{"formula": "InGa3As3Sb", "sg": "Cm, #8", "case": "(010) surface, 4.2 Å film", "xc": "DFT (PBEsol)", "IP [eV]": 5.12}
{"formula": "InGaN2", "sg": "P3m1, #156", "case": "(11-20) surface, 8.4 Å film", "xc": "WC", "IP [eV]": 5.34}
{"formula": "Zr3PtSeS7", "case": "sheet", "xc": "DFT (PBEsol)", "IP [eV]": 6.18}
{"formula": "Pb4C3Ge", "sg": "P3m1, #156", "case": "(11-20) surface, 7.9 Å film", "xc": "DFT (PBE)", "IP [eV]": 4.44}
{"formula": "ZnLa2P2Te", "sg": "P-6m2, #187", "case": "(11-20) surface, 4.6 Å film", "xc": "RPBE", "IP [eV]": 4.58}
{"formula": "WS2 (tungsten disulfide)", "case": "neutral V(S) defect in a sheet, 36-atom cell", "xc": "DFT (PBE)", "IP [eV]": 5.68}
{"formula": "In3As2Sb", "sg": "I-4m2, #119", "case": "(100) surface, 4.4 Å film", "xc": "DFT (r2SCAN)", "IP [eV]": 5.04}
{"formula": "SrCu2O3", "sg": "Cmmm, #65", "case": "(100) surface, 3.9 Å film", "xc": "WC", "IP [eV]": 4.50}
{"formula": "B1 magnesium oxide", "case": "(110) surface, 13.4 Å film", "xc": "LAK", "IP [eV]": 4.92, "measured": "MgO (Fm-3m): ionisation energy 6.7 eV (MIES)"}
{"formula": "InGaAl2Sb4", "sg": "Cm", "case": "(010) surface, 11.0 Å film", "xc": "hybrid DFT (HSE06)", "IP [eV]": 5.13}
{"formula": "Ge2Si5C", "sg": "I-4", "case": "(100) surface, 5.3 Å film", "xc": "DFT (PBE)", "IP [eV]": 4.87}
{"formula": "InGa5As6", "sg": "Cm, #8", "case": "(010) surface, 12.4 Å film", "xc": "DFT (PBE)", "IP [eV]": 4.93}
{"formula": "orthorhombic lanthanum scandate", "sg": "Pnma, #62", "case": "(001) surface, 8.5 Å film", "xc": "DFT (PBEsol)", "IP [eV]": 5.72}
{"formula": "Ca2SrPBi", "case": "(110) film, about 9 Å thick (on the ordered crystal's own axes), with Sb for the outermost Bi", "xc": "PBE+D3", "IP [eV]": 3.56}
{"formula": "alpha-quartz germanium dioxide", "sg": "P3_221, #154", "case": "(0001) surface, 5.7 Å film", "xc": "PBE+D3(BJ)", "IP [eV]": 8.09}
{"formula": "4H-SiC", "sg": "P63mc", "case": "(10-10) surface, 8.0 Å film, hydrogen-capped", "xc": "DFT (PBE)", "IP [eV]": 5.02}
{"formula": "HgTe (mercury telluride)", "sg": "F-43m, #216", "case": "(110) surface, 11.8 Å film", "xc": "DFT (PBE)", "IP [eV]": 4.93, "measured": "HgTe (F-43m): ionisation energy 5.5 eV (photoelectric threshold)"}
{"formula": "rutile titanium dioxide", "sg": "P4_2/mnm, #136", "case": "(001) surface, 4.4 Å film", "xc": "DFT (PBEsol)", "IP [eV]": 5.39, "measured": "ionisation energy 7.57 eV (single crystal, (001) face, UPS work function plus XPS valence-band edge)"}
{"formula": "PtS2", "sg": "P-3m1", "case": "sheet, 3 layers", "xc": "PBE+D3(BJ)", "IP [eV]": 5.40}
{"formula": "NaLiAsPN4", "sg": "I-4, #82", "case": "(100) surface, 4.9 Å film", "xc": "DFT (PBEsol)", "IP [eV]": 4.42}
{"formula": "CuInPI", "sg": "R3m, #160", "case": "(11-20) surface, 10.3 Å film", "xc": "HSE06+D4", "IP [eV]": 5.48}
{"formula": "zircon-type LuPO4", "sg": "I41/amd", "case": "(110) surface, 7.2 Å film", "xc": "DFT (PBEsol)", "IP [eV]": 7.51}
{"formula": "InGaNSb", "sg": "P3m1, #156", "case": "(11-20) surface, 3.9 Å film", "xc": "PBE+D4", "IP [eV]": 4.91}
{"formula": "LiGaO2 (lithium gallate)", "sg": "P4/mmm, #123", "case": "(110) surface, 4.2 Å film", "xc": "RPBE+D3", "IP [eV]": 5.67}